Simulation summary

With r²SCAN+rVV10, we obtain for orthorhombic ordered In0.4Al0.6Sb [Cmc21] a magnetic moment of 0.00 Bohr magnetons per atom.

Calculations on monoclinic Bi2CoPdO5 [P2/m] with r²SCAN+U yield a volume per atom of 14.1 A^3/atom.

With r²SCAN+rVV10, we obtain for beta-Mg3As2 [P-3m1] a rigidity modulus of 28 GPa and a Young's modulus of 72 GPa.

Calculations on monoclinic K2FeO3 [C2/c] with r²SCAN+U yield an energy relative to the most stable decomposition products of 13 meV atom⁻¹.

With HSE, we obtain for monoclinic Cd2Sn2SbP3 [C2] a theoretical smallest direct band-gap energy Eg,dir of 0.80 eV.

With r²SCAN, we obtain for hexagonal Cu2Al3 [P63/mmc] an incompressibility of 105 GPa.

With r²SCAN, we obtain for a (001) slab of triclinic Mg2AsI6Br [P-1] a γ_surf of 0.02 J/m^2.

Calculations on triclinic Ti5Ta3N9 [P1] with r²SCAN, from the optical spectrum yield a free-carrier plasma energy of 4.78 eV.

Calculations on orthorhombic CsBaSb [Pnma] (temperature: 300) with Boltzmann equation in PET-MAD, on a structure that the potential relaxed and DFT didn't yield a mean phonon thermal conductivity κph at room temperature from the Peierls-Boltzmann equation with a learned interatomic potential of 1.09 W/(m·K), a phonon thermal conductivity in the direction of highest conductivity at room temperature from Boltzmann transport calculations with an ML potential of 1.45 W/(m·K), a smallest eigenvalue of κ_lat (ML potential, phonon BTE, T = 300 K) of 0.79 W/(m·K), a κL anisotropy (max/min) at room temperature from the phonon BTE with an ML potential of 1.83, an average isotopically pure lattice thermal conductivity at room temperature (BTE, machine-learning potential) of 1.09 W/(m·K) and a MLIP-predicted mean relative line width of the phonon modes at room temperature from the Peierls-Boltzmann equation of 1.90 %.

Calculations on a (102) slab of tetragonal Sr4TiTa3O12 [P4/mmm] with r²SCAN yield a γ_surf of 1.29 J/m^2.

Calculations on a (11-21) slab of trigonal Mg2SiO4 [P-3m1] with r²SCAN (remark: may be polar) yield a γ_surf of 1.64 J/m^2.

Calculations on 2H-TaS2 [P63/mmc] with r²SCAN+rVV10 (remark: the magnetic order is undecided) yield a max. atomic moment of 0.30 μB and a magnitude of the spin polarization at the Fermi level of 52 %.

Calculations on a (001) slab of triclinic Mg2Ti3O8 [P-1] with r²SCAN yield an IP of 7.05 eV.

With r²SCAN+rVV10, we obtain for monoclinic SbAsO4 [P21/m] a heat of formation of -1.41 eV atom⁻¹.

Calculations on half-Heusler ZrNiSn with r²SCAN yield a lattice contribution to the thermal conductivity along a at room temperature (Boltzmann transport, r2SCAN functional) of 17.89 W/(m·K), a κ_lat,b (300 K, BTE, r2SCAN) of 17.89 W/(m·K), a κph ∥ c (300 K, BTE, r2SCAN) of 17.89 W/(m·K), a Λ at κ_cum/κL = 0.5 (r2SCAN phonon BTE, 300 K) of 47.3 nm, a κL (avg., isotopically pure, 300 K, r2SCAN-BTE) of 19.95 W/(m·K) and a relative weight of four-phonon processes in the scattering of heat-conducting phonons at room temperature (r2SCAN Boltzmann transport) of 4.2 %. Experiment gives it a thermal conductivity of 11.14 W/(m K) (half-Heusler, 298 K) and a thermal conductivity of 17.2 W/(m K) (half-Heusler, 298 K, annealed one week).

With GGA-PBEsol, we obtain for a (011) slab of orthorhombic Ca2TcC2 [Pnma] a γ_surf of 0.99 J/m^2.

With r²SCAN+U, we obtain for Sr(VO)2(PO4)2 [Fdd2] a ρ of 3.96 g cm⁻³ and an energy relative to the most stable decomposition products of -3 meV atom⁻¹.

With Meep, on r²SCAN with the gap of HSE06, we obtain for Ta4Pd5Sn5 [I-4] a wire grid polarizer contrast ratio at 365 nm of 33.3 dB and a wire grid polarizer transmission (365 nm) of 65 %.

Calculations on triclinic Sc2Si4O11 [P-1] with r²SCAN, of the electrons alone, at long wavelengths yield a birefringence Δn of 0.066 and a refractive index n of 1.748.

Calculations on Ca7Sn2Bi2 [R-3m] with r²SCAN yield a magnetic moment of 0.00 Bohr magnetons per atom.

Calculations on zircon-type YVO4 with DD-RSH-CAM with spin-orbit coupling yield a theoretical band gap of 6.11 eV. Experimentally, it has a band gap of 3.8 eV (zircon, single crystal, optical absorption and reflectance).

Calculations on tetragonal ordered PtHg0.25Zn0.75 [P4/nmm] with r²SCAN yield a volume per atom of 15.3 A^3/atom.

With r²SCAN, we obtain for cubic ScMn3Co4Sb4 [P-43m] a volume per atom of 17.5 A^3/atom.

Calculations on Sn5VO3 [P21] with r²SCAN yield a ρ of 5.35 g cm⁻³, an energy relative to the most stable decomposition products of 131 meV atom⁻¹, an E_coh of 4.35 eV atom⁻¹ and a Fermi-level density of states of 0.02 per eV per atom.

Calculations on trigonal LiBaIrF6 [P-31c] with HSE yield a theoretical band gap of 4.69 eV.

With r²SCAN, we obtain for tetragonal PtCu4 [I4/m] a heat of formation of -0.11 eV atom⁻¹.

Calculations on hexagonal TiBr2 [P63/mmc] with HSE06+D3 yield a max. atomic moment of 1.40 μB and a magnetisation μ0M of 0.00 T.

Calculations on a (11-20) slab of rhombohedral BeGa2O4 [R-3] with r²SCAN yield a γ_surf of 1.39 J/m^2.

Calculations on orthorhombic PbCu2O3 [Pmmn] with r²SCAN+U+rVV10 yield a max. atomic moment of 0.60 μB, a magnetisation μ0M of 0.00 T and a FM stabilisation energy against the most favourable competing order of -110 meV per magnetic atom.

With r²SCAN+rVV10, we obtain for monoclinic Cs5SnAs2P [P21/c] a volume per atom of 38.4 A^3/atom.

With PBE0, we obtain for rhombohedral Ca2Ti3O8 [R-3m] a theoretical smallest direct band-gap energy Eg,dir of 5.11 eV, a ρ of 3.65 g cm⁻³ and an energy relative to the most stable decomposition products of 45 meV atom⁻¹.

With r²SCAN, we obtain for orthorhombic Ta2Mo4C3N3 [Amm2] a volume per atom of 10.4 A^3/atom.